DFT results

DFT-r2SCAN gives MgLaNi2Al2 intermetallic (P-3m1) a mass per unit volume of 5.022 g/cm³, an avg. NN distance rNN of 2.609 angstrom, a lattice parameter a of 4.229 angstrom, a lattice parameter c of 7.142 angstrom and a mean bond length between the Al site and its 4 nearest neighbours of 2.462 angstrom.
PET-OMat-S (machine-learned potential) gives the gold bismuth sulfide Au5BiS4 (P-1) a VRH shear modulus G of 10.10 GPa, a Young's modulus (Voigt–Reuss–Hill average) of 27.93 GPa, a Hill-averaged Poisson ratio of 0.383, a longitudinal acoustic velocity (polycrystalline average) of 2.450 km/s, a vt (polycrystal) of 1.066 km/s and an elastic Debye temperature θD of 123.1 K.
SevenNet-0 (machine-learned potential) predicts that the cadmium lead copper oxide CdPbCu4O6 (Pmm2) (remark: without LO-TO splitting) has a highest Γ-point phonon frequency of 532 cm^-1.
DFT (LDA) gives TiCo2Al intermetallic (P4/mmm) (remark: doubtful: it includes the strain energy of another functional's geometry) a ΔHf of -0.57 eV atom⁻¹. In the lab, TiCo2Al (Fm-3m) shows a formation enthalpy of -220 kJ/mol (powder, 298 K, high-temperature direct synthesis calorimetry).
r2SCAN+rVV10 predicts that Nb3TiCN3 (P3m1) (under biaxial strain of +1.6% in the (0001) plane, other dimensions fixed) has an electronic DOS in a window of about ±0.2 eV centered on the Fermi energy of 0.440 states/eV per atom.
DFT-PBEsol predicts that AuIn2 intermetallic (I4/mcm) has a mean atomic volume of 21.7 A^3/atom. In the lab, AuIn2 (Fm-3m) shows a volume of 22.91 Å³/atom (diffraction).
DFT (LDA) gives Au3Ni4 intermetallic (C2/m) (remark: doubtful: it includes the strain energy of another functional's geometry) a ΔHf of 0.17 eV atom⁻¹.
DFT-r2SCAN predicts that Ge2HfSiO8 (Pmmm) (cell parameters taken from Ge2TiSiO8) has an avg. NN distance rNN of 1.828 angstrom and a mean bond length between the Hf site and its 6 nearest neighbours of 1.986 angstrom.
vdW-DF-cx gives TiNb15 intermetallic (Pm-3m) ((110) in-plane biaxial strain of +2.4%) an electronic DOS in a window of about ±0.4 eV centered on the Fermi energy of 1.426 states/eV per atom.
DD-r2SCANH gives C6H9N3S2 (P2_1) ((001) in-plane biaxial strain of +3%) a theoretical direct gap Eg,dir of 4.365 eV.
HISS predicts that Ca3MgGe6 (Pm) has a mean atomic volume of 26.4 A^3/atom.
PET-OMat-S (machine-learned potential) predicts that Sr2CaNAs (P4/mmm) has a bulk modulus of 52 GPa.
DFT-PBEsol gives ferberite (iron tungstate) ((001) in-plane biaxial strain of +0.75%) a reflectivity R(λ = 589 nm) of 28.59 %, a 589 nm refractive index of 3.151, an extinction coefficient k at 589 nm of 0.647, a 193 nm refractive index of 1.738 and an extinction coefficient k at 193 nm of 1.391. Measurements on unstrained FeWO4 (ferberite, P2/c) find a refractive index of 2.4 (at 671 nm).
PET-MAD-S 1.6 (machine-learned potential) predicts that NiSi2P3 (Imm2) (-3% uniaxial strain along [001]) has a mean atomic volume of 17.1 A^3/atom.
DFT-HSE06 gives TiHf5NiPt intermetallic (Pmm2) a ΔHf of -0.24 eV atom⁻¹.
DFT-r2SCAN gives Si2H2Cl4 (P2_1/c) (remark: doubtful: it includes the strain energy of another functional's geometry) a ΔHf of -0.87 eV atom⁻¹.
DFT-HSE06 gives Cs2TeO2F4 (I4/mmm) a theoretical direct gap Eg,dir of 5.315 eV, a Hill-averaged Poisson ratio of 0.345, a longitudinal acoustic velocity (polycrystalline average) of 2.289 km/s, a vt (polycrystal) of 1.114 km/s and an elastic Debye temperature θD of 132.2 K.
mBEEF predicts that BeO (P42/mnm) has a threshold energy for strong absorption (10 per micrometer) of 9.120 eV, a reflectivity R(λ = 589 nm) of 6.019 %, a 589 nm refractive index of 1.650, an extinction coefficient k at 589 nm of 0.000, a 193 nm refractive index of 1.765 and an extinction coefficient k at 193 nm of 0.000. In the lab, BeO (hexagonal, P63mc) shows a refractive index of 1.719 (293 K).
DFT-r2SCAN predicts that alpha-B2O3 (P3121) (+1.5% uniaxial strain along [0001]) (remark: doubtful) has a hole effective mass mh* harmonically averaged over directions of 3.446 m_e.
MACE-MPA-0 (machine-learned potential) gives Fe3Co2Ni5 intermetallic (P3m1) a mean atomic volume of 11.3 A^3/atom.
PBEsol+DMFT gives the cobalt copper indium antimonide CoCuInSb (P2/m) a maximum dynamically screened moment of a d shell in the paramagnetic state of 0.243 μB, a largest equal-time local magnetic moment of any d shell of 1.417 μB and a quasiparticle mass enhancement of 1.332.
r2SCAN+SOC gives the rubidium mercury thallium chloride RbHgTlCl6 (P312) (remark: doubtful: it includes the strain energy of another functional's geometry) a ΔHf of -1.14 eV atom⁻¹.
HSEsol gives P4Se2S3 (C2/c) (on the lattice of As4Se2S3) a theoretical direct gap Eg,dir of 1.522 eV and an optical transition energy (median) of 5.240 eV.
SCAN+rVV10 gives Mg3Be3SeTe5 (P3m1) a theoretical energy gap of 2.40 eV.